Computed values

Task: estimate the PET-OMAD-S (machine-learned potential) result for ZrScGa₄ (P6/mmm).
Answer: lowest Γ-point phonon frequency excluding acoustic modes (imaginary reported as negative) 67.16 cm^-1

Task: estimate the PBEsol result for 2H-WSe₂ (+3.38% shear strain between [1-100] and [11-20]) (remark: doubtful).
Answer: electron effective mass 0.50 mₑ

Task: estimate the PBEsol+SOC result for Fe₃CoPdNi (P4mm).
Answer: near-Fermi-level density of states (DOS, window half-width ≈ 0.2 eV) 1.089 states/eV per atom, highest spin magnetic moment among all atomic sites 2.841 Bohr magnetons and maximum absolute local orbital moment 0.070 Bohr magnetons

Task: estimate the r2SCAN result for Ti3MoCo2 (P-3m1).
Answer: mean atomic volume 13.8 Å^3/atom

Q: What does TASK give for AuSb₃O₆ (P2/m) (at 5 GPa)?
A: The directionally averaged hole effective mass (harmonic mean) is 1.925 mₑ.

Q: What does SevenNet-0 (machine-learned potential) give for Mg₂Cd₃SeTe₄ (I4mm)?
A: The ΔEf is -0.55 eV atom⁻¹.

Task: estimate the LDA result for Si₃Ge₂Sn (I4̄m2) (remark: doubtful: it includes the strain energy of another functional's geometry).
Answer: ΔEf 0.06 eV atom⁻¹

Task: estimate the r2SCANh result for SrCaMg₄Al₄N₈ (P1) (+2.25% biaxial strain in the (001) plane).
Answer: computed Eg^dir 3.587 eV

Task: estimate the v2-sregTM result for Co3Al2Se6 (R3) (spins parallel).
Answer: net spin moment 0.56 μB per atom

Q: What does HSE06+BSE give for scheelite-type CaMoO₄ (at 4 GPa)?
A: The binding energy of the lowest Q = 0 exciton is 1.315 eV, the E_opt (first bright exciton) is 3.995 eV and the n(589 nm) with excitonic effects is 2.107.
Experimentally, CaMoO4 (powellite, tetragonal, I41/a) at ambient pressure has a refractive index of 1.974 (at 589 nm).

Q: What does PBEsol give for defect chalcopyrite CdAl2Se4 (I-4)?
A: The mean atomic volume is 25.3 Å^3/atom.
When CdAl2Se4 (I-4) is measured, the volume is 25.20 Å³/atom (diffraction).

Q: What does r2SCAN give for K₂TeI₆ (I4/m)?
A: The mean atomic volume is 43.4 Å^3/atom.